| Crystal | Space group | Case | Functional | Remark | Result | measured |
|---|---|---|---|---|---|---|
| W | - | - | PBEsol+SOC | - | calculated E_gap 0.00 eV | band gap 0 eV (a metal, no gap) |
| In3GaP4 | Cmmm | - | MACE-MPA-0 (machine-learned potential) | - | ΔE_f 0.00 eV per atom | - |
| RuNb | R-3m | - | DFT (PBEsol) | - | average volume per atom 15.4 Å³/atom | RuNb (P4/mmm): volume 15.88 Å³/atom (diffraction) |
| CoFe3 | Cmmm | uniaxial strain ∥ [010]: -3% | DFT (PBE) | - | longest Fe–neighbour distance in the first coordination sphere 2.491 Å; average transverse strain 0.891 % | - |
| Sr2TiSnO6 | Fm-3m | +1% biaxial strain in the (110) plane | rigid-ion Morse (force field) | - | strain energy 2.528 meV per atom; average in-plane stress (tensile positive) 3.132 GPa | - |
| NbTaN2 | Imm2 | - | PET-OMat-S (machine-learned potential) | - | ΔE_f -1.18 eV per atom | - |
| SnBa3O4 | - | atomically thin sheet, +2% uniaxial strain along the shortest lattice vector | DFT (PBE) | - | calculated E_gap 0.58 eV | - |
| NiSi2 | Fm-3m | uniaxial strain ∥ [001]: -1.6% | GFN1-xTB (tight binding) | - | strain energy -0.048 meV per atom; σ_uniaxial (tensile > 0) -0.040 GPa | - |
| B1 MgSe | - | under uniaxial strain of +1.5% in the [110] direction, other dimensions fixed | DFT (PBE) | - | average nearest-neighbor distance 2.754 Å; minimum distance from Se to its nearest neighbors 2.754 Å; longest Se–neighbour distance in the first coordination sphere 2.775 Å | - |
| NbTi2O6 | C222 | - | DFT (PBE) | doubtful: it includes the strain energy of another functional's geometry | ΔE_f -2.79 eV per atom | - |
| Co2NiRu | P4/mmm | pressure: 6 GPa | revPBE | - | average volume per atom 11.7 Å³/atom | - |
| Ga2Al4PNAs4 | C222 | - | DFT (PBE) | - | electron effective mass m* 0.07 m_e | - |
| ZnLiCsF4 | P4/mmm | pressure: 8 GPa | DFT (PBEsol) | - | directional harmonic mean hole mass ⟨1/m_h*⟩⁻¹ 1.345 m_e | - |
| cubic InN | - | - | r2SCAN+D3(BJ) | - | average volume per atom 15.5 Å³/atom | InN (P63mc): volume 15.39 Å³/atom (diffraction) |
| ZrHfSe2Te2 | P2/m | uniaxial strain ∥ [001]: -2.4% | rVV10 | - | D(E) averaged from about 0.2 eV below to about 0.2 eV above E_F 0.180 states/eV per atom; strain energy 4.045 meV per atom; σ_uniaxial (tensile > 0) -1.862 GPa | - |
| Cd2STe | P3m1 | P3m1 site ordering, fraction of unlike pairs = 12% | DFT (PBEsol) | - | average volume per atom 29.4 Å³/atom | - |